First-principles data

formula  symmetry  case  functional  remark  net moment [μB per atom]  measured
MnFe5  P2/m  under biaxial strain of +0.5% in the (010) plane  DFT-PBEsol  -  1.88  -
cubic monostrontium ruthenate  -  -  DFT (r2SCAN)  doubtful  0.45  SrRuO3 (Pnma): net moment 0.324 μB/atom (roughly, extrapolated to 0 K, by SQUID magnetometry, on a single crystal)
L12 Ni3Fe  Pm-3m  -  DFT-PBE  -  1.19  saturation moment per atom 1.2 μB (Cu3Au type, 0 K, ordered state)
L10-ordered iron platinum  -  +1% (001) biaxial strain, out-of-plane dimension fixed  DFT-PBE  -  1.67  unstrained FePt (P4/mmm): net moment 1.7 μB/atom